First-principles data

Compound; Symmetry; System; Method; Remark; Result; observed
Cd7 Mg16 Pb1 Se16 Te8; Pm; -; HSEsol; -; net spin moment 0.00 μ_B/atom; -
Ag2CrF8; P21/c; -; DFT (r2SCAN); -; net spin moment 0.00 μ_B/atom; -
Ca2Ir3O8; R-3m; -; DFT (r2SCAN); -; "Wulff shape elongation 1; particle flatness (Wulff model) 1.51; mean surface energy of the equilibrium morphology 1.204 J m-2; formation energy at a particle size of 5 nm -1.498 eV atom⁻¹; sphericity of the Wulff shape 0.92"; -
Ca1 Cr2 Mg28 O32 Pd1; Fmm2; -; hybrid DFT (HSE06); the magnetic order is undecided; net spin moment 0.09 μ_B/atom; -
Hf-Mo-Pd compound Hf₂MoPd; Fm-3m; interstitial oxygen (Oᵢ); DFT (r2SCAN); -; "E_bind (single O interstitial) 2.75 eV; relaxation volume Ω_rel of an interstitial oxygen atom 8.1 Å3; change in the cell's net magnetic moment due to a single oxygen interstitial 0.00 μB"; -
rhombohedral Al4C3; R-3m; -; revTPSS; -; mean atomic volume 11.5 Å³/atom; volume = 11.42 Å³/atom (diffraction)
Fe-Pd compound FePd₈; I4/mmm; (301) slab; DFT (r2SCAN); on (301), next to Pd; "Ea(H₂S* dissociation, r2SCAN) 0.16 eV; final-state energy for H₂S dissociation onto adjacent sites (r2SCAN) -1.58 eV"; -
As1 Cu1 Ge1 Se1; R3m; -; r²SCAN+rVV10; -; net spin moment 0.00 μ_B/atom; -